When SiC (R3m) is measured, the volume is 10.33 Å³/atom (diffraction).
Task: estimate the optPBE-vdW result for SiC in P-4m2.
Answer: cell volume per atom 11 A^3/atom

Task: estimate the MACE-MPA-0 (machine-learned potential) result for SrTa2S4O2 in C2.
Answer: cell volume per atom 21 A^3/atom

Q: What does WC give for HfTiSi in P4/nmm?
A: The cell volume per atom is 17 A^3/atom.

Task: estimate the hybrid DFT (HSE06) result for Cu2ZnSiSSe3 in Cm.
Answer: cell volume per atom 21 A^3/atom